First-principles data

DFT (PBEsol) gives MgCd$_{2}$ZnO$_{4}$ [P3m1, no. 156] a K$_{0}$ of 112 GPa.

DFT (PBEsol) predicts that cadmium germanium phosphide [R3m, no. 160] (-1.5% biaxial strain in the (0001) plane) has a V/N of 22.4 Å³ per atom. In the lab, unstrained CdGeP2 (I-42d) shows a volume of 22.15 Å³/atom (diffraction).

DFT (PBE) gives safflorite (cobalt diarsenide) [Pnnm, no. 58] a mean density of states in a window of roughly ±0.2 eV centred on E$_{F}$ of 0.340 states/eV per atom.

SevenNet-0 (machine-learned potential) predicts that Pb$_{2}$HfZrO$_{6}$ [Pmm2, no. 25] has a V/N of 14.9 Å³ per atom.

HSEsol predicts that CrSi$_{4}$NbN$_{6}$ [P-3m1, no. 164] has a computed energy band gap of 0.00 eV.

DFT (PBEsol) gives WMo [Cmme, no. 67] (-1.6% biaxial strain in the (001) plane) a mean density of states in a window of roughly ±0.2 eV centred on E$_{F}$ of 0.545 states/eV per atom and an average in-plane normal stress (+ tensile, − compressive) of -8.967 GPa.

r2SCAN meta-GGA predicts that low cristobalite (silica) (+2.4% uniaxial strain along [100], other dimensions held) has a hole eff. mass (directional harmonic avg.) of 1.789 m_0, an energy difference ΔE with respect to the unstrained lattice of 1.073 meV atom⁻¹ and a longitudinal stress in uniaxial tension (+) or compression (−) of 1.325 GPa.

DFT (PBE) predicts that W$_{2}$TiGeSi$_{5}$ [I4mm, no. 107] has a formation energy per atom of -0.32 eV/atom.

SCAN predicts that Mg3Zn4O7 [R3m] (R3m order with 14% unlike pairs) (remark: doubtful: it includes the strain energy of another functional's geometry) has a total energy with respect to the R3m configuration with 29% unlike-atom pairs of 3.133 meV atom⁻¹.

DFT (PBEsol) gives Ge2SeSO6 [Pm, No. 6] an electron effective mass of 0.67 m_0.

DFT (PBEsol) predicts that fcc silver has a ν$_{VRH}$ of 0.364, a polycrystalline longitudinal sound velocity of 3.938 km/s, an isotropic aggregate V$_{S}$ of 1.820 km/s and a Debye temperature derived from elastic moduli of 239.2 K. Measurements on Ag (Fm-3m) find a Poisson's ratio of 0.367 (293 K, isotropic aggregate), a longitudinal speed of sound of 3650 m/s (298 K), a transverse speed of sound of 1.61 km/s (isotropic) and a Debye temperature of 210 K (fcc, at T near the Debye temperature, x-ray diffraction).

DFT (PBEsol) predicts that ErZnPb [F-43m, no. 216] (+3% biaxial strain in the (001) plane, other dimensions held) (remark: not the ground state) has an average nearest-neighbor distance of 2.937 angstrom, a distance from zinc to the closest atom in its first coordination shell of 2.937 angstrom and a longest center-to-vertex distance in the Zn coordination polyhedron of 2.937 angstrom.